Within r2SCAN, YSi2 (P6/mmm) (+1% uniaxial strain along [0001]) is found to have a computed band gap of 0.00 eV. In experiments on unstrained YSi2 (phase not stated), the band gap is 0 eV (metallic, no gap). tetragonal Ag₂NiPd₉ (P4/mmm) (-3% biaxial strain parallel to (001)) was studied in TM, where its computed band gap equals 0.00 eV. Within r2SCAN, CdAg2C2O6 (P-3) is found to have a computed band gap of 2.02 eV. Within HSE06, tetragonal AlPt₂Ti (P4/mmm) (-2% biaxial strain parallel to (001)) is found to have a computed band gap of 0.00 eV. tetragonal NiFe₂Zr₃ (I4/mmm) was studied in HSE06, where its computed band gap equals 0.00 eV. InAl4AsSb4 (Imm2) (on the lattice of GaAl4AsSb4) was studied in mBJ, where its computed band gap equals 1.59 eV. tetragonal GaFe₆Ge (P4/mmm) (-1.5% biaxial strain parallel to (001)) was studied in PBEsol+DMFT, where its computed band gap equals 0.00 eV. tetragonal AuCuK₂Cl₆ (I4/mmm) (+1% biaxial strain parallel to (001)) was studied in r2SCAN, where its computed band gap equals 0.26 eV. Within HSE06, monoclinic GaAl₃BP₅ (Cm) (uniaxially strained by -1% along [001]) is found to have a computed band gap of 1.70 eV. rhombohedral BiKSeTe (R3m) was studied in HSE06, where its computed band gap equals 1.75 eV. orthorhombic Ni₃Sb₂ (Ibam) (+2% biaxial strain parallel to (001)) was studied in HSE06, where its computed band gap equals 0.00 eV. orthorhombic molybdenum diphosphide (Cmc2₁) (under uniaxial strain of +1.5% in the [100] direction, other dimensions fixed) was studied in r2SCAN, where its computed band gap equals 0.00 eV. In experiments on unstrained MoP2 (orthorhombic Cmc21), the band gap is 0 eV (metallic, no gap).